Formula  Space group  Method  Volume per atom [A^3/atom]  lab value
zinc-blende ZnS  F-43m  PBE+D3  19.9  volume 20.51 Å³/atom (diffraction)